DFT results

The (11-20) facet of K2NaCl3 (potassium sodium chloride) (P-3m1) (6.5 Å film) was studied in HSE06@PBE, where its E_vac − E_VBM equals 6.80 eV.
Within PBEsol, the (11-20) facet of ordered Sn0.25Si0.25Ge0.5 (R3m) (6.2 Å film, hydrogen-capped) is found to have an E_vac − E_CBM of 3.42 eV.
Cd2Hg2SeTe3 (P3m1) was studied in PBEsol, where its min. optical phonon freq. at Γ (imag. as negative) equals 19.18 cm-1.
Within PBEsol, L10 CoPt is found to have a magnetization M of 1.17 Bohr magnetons per atom. As measured, CoPt (P4/mmm) has a net moment of 1.2 μB/atom.
Sc on the Zr site (ScZr) in BaZrO3 (barium zirconium oxide) (I4/mcm) (1 in 6) was studied in HSE06 (remark: doubtful), where its M_tot per cell equals 1 μB.
Within PBEsol, the (1 1 0) facet of zinc blende AlAs (F-43m) (6.0 Å film) is found to have a computed energy gap of 0.22 eV. Measurements on bulk AlAs (zincblende, F-43m) find a band gap of 2.13 eV (300 K).
Within r2SCAN, Pt on the Li site (PtLi) in Li2NO6P (R32) (25% Pt) (remark: doubtful) is found to have a computed largest eigenvalue gap in the neighborhood of the Fermi level of 0.842 eV.
Within PET-OMAD-S+D3(BJ) (machine-learned potential), a 2D sheet of 2H-SSeW (3 layers) is found to have a cleaving energy of 0.99 J m⁻².
Li3AlGa2O6 (C2/m) was studied in MACE-MPA-0 (machine-learned potential), where its K0 equals 138 GPa.
Within r²SCAN+D3(BJ), a (110)-cut slab of InAs (indium arsenide) (about 9 Å thick, with Sb for the outermost As) is found to have an E_vac − E_CBM of 3.85 eV.
Within PBE, the (1 0 0) facet of Ni2AlAs (nickel aluminum arsenide) (Pmn21) (10.6 Å film) is found to have an E_surf of 1.42 J m⁻².
The (1 1 0) facet of ordered Ta0.5Nb0.5 (Pm-3m) (13.9 Å film) was studied in PBEsol, where its E_surf equals 2.44 J m⁻².
Within PBEsol, the (11-20) facet of hexagonal FeTe (P63/mmc) (8.0 Å film) (remark: doubtful) is found to have a magnetization M of 1.00 Bohr magnetons per atom.
A neutral Cu vacancy in Na3CuO2 (Ibam) (24-atom cell) was studied in PBE+U, where its computed largest eigenvalue gap in the neighborhood of the Fermi level equals 1.454 eV and its computed energy of the lowest unoccupied state relative to the highest occupied state equals 0.000 eV.
A (10-10) film of TaN (about 7 Å thick, with Nb for the outermost Ta) was studied in r²SCAN+SOC, where its near-Fermi-level density of states (DOS, window half-width ≈ 0.2 eV) equals 0.406 states/eV per atom.
Within PBE, the (10-10) facet of GaVC2 (gallium vanadium carbide) (P63mc) (14.3 Å film) is found to have a mean NN distance of 1.906 angstrom, a film thickness t from the outermost nuclear positions of 13.36 angstrom and a closest atom–atom distance of 1.721 angstrom.
Within MACE-MPA-0 (machine-learned potential), a neutral Ga vacancy (VGa) in YGa3 intermetallic (P63/mmc) (24-atom cell, Ga-rich) is found to have a formation enthalpy of 1.00 eV.
The (1 1 0) facet of CoNi4Al5 intermetallic (P4/m) (18.3 Å film) was studied in EAM (force field), where its E_surf equals 2.49 J m⁻².
The (11-20) facet of ordered Zr0.25Ti0.75N (R-3m) (7.7 Å film) was studied in PBE, where its workfunction equals 2.89 eV.
Within PBEsol, GeSSeSn (R3m) (remark: doubtful: it relaxed to a cell whose proportions differ from the given one's by over 8%) is found to have an average volume per atom of 22.8 Å³ per atom.
Ca2HfZrTe6 (P21/c) was studied in PBE, where its average volume per atom equals 31.3 Å³ per atom.
Ta substituting for Hf in a sheet of WHfSTe3 (16.7% Ta) was studied in PBEsol, where its near-Fermi-level density of states (DOS, window half-width ≈ 0.4 eV) equals 0.521 states/eV per atom.
CeNi2GaP (cerium nickel gallium phosphide) (Fmm2) was studied in PBE, where its near-Fermi-level density of states (DOS, window half-width ≈ 0.4 eV) equals 1.537 states/eV per atom.
Within PBE, NaLiNb2O6 (sodium lithium niobium oxide) (R3) is found to have a computed energy gap of 3.22 eV.